Simulation summary

ZnCu2Ni in P4/mmm, at 12 GPa; PET-OMAD-S (machine-learned potential); V/N: 11 Å³ per atom [expt.: ZnCu2Ni (P4/mmm) at ambient pressure: volume 12.01 Å³/atom (diffraction)]
SnSi5 in P3m1; PET-OMAD-S (machine-learned potential); E_form: 0.1 eV per atom
GaS, two-dimensional structure; PW91; E_vac − E_CBM: 4.0 eV
CsCl in P6_3/mmc; GW (G0W0@PBE); computed smallest direct gap: 7.238 eV [expt.: CsCl (Pm-3m): band gap 8.2 eV]
TiZrPb2O6 in P4mm, +1.6% biaxial strain in the (001) plane; DFT-PBEsol; energy relative to the unstrained structure: 3.951 meV atom⁻¹; average of the two in-plane principal stresses (tension taken as positive): 3.038 GPa
GaInP2 in R3m, +2% biaxial strain in the (0001) plane; DFT-PBE; strain perpendicular to the (0001) plane: -0.904 %
Hf3Sr2BaO9 in P4/mmm; r²SCAN+rVV10 (remark: doubtful); orientationally averaged effective hole mass (harmonic average): 1.280 m₀
NiPd2PtGe4 in Pm, -3% biaxial strain in the (001) plane; DFT-PBE; maximum distance from Pd to its first-shell neighbors: 3.043 Å; strain perpendicular to the (001) plane: 3.695 %
KYIrO4 in I4mm; DFT (r2SCAN); computed energy band gap: 0.0 eV
Co2Pd4Si3 in Amm2, no spin; PW91; D(E) averaged from about 0.2 eV below to about 0.2 eV above EF: 0.652 states/eV per atom
Fe8ReW3 in P3m1; DFT-PBE (remark: doubtful); E_form: 0.0 eV per atom
SnSi3O8 in Cmmm; DFT (r2SCAN); computed smallest direct gap: 4.171 eV
NbAlO4 in P-4m2; DFT-PBE (remark: doubtful); orientationally averaged effective hole mass (harmonic average): 1.050 m₀
Cd2AsI, two-dimensional structure; HSE06@PBE (remark: doubtful); VBM depth below vacuum: 4.6 eV
PdCoMo2Si2 in R-3m, on the lattice of Mo2CoNiSi2; DFT-PBEsol; D(E) averaged from about 0.2 eV below to about 0.2 eV above EF: 0.714 states/eV per atom
Ni2CoFe in Pmm2, +1% uniaxial strain along [001], other dimensions held; MEAM (force field); energy relative to the unstrained structure: 1.003 meV atom⁻¹; uniaxial stress (+ tensile, − compressive): 2.808 GPa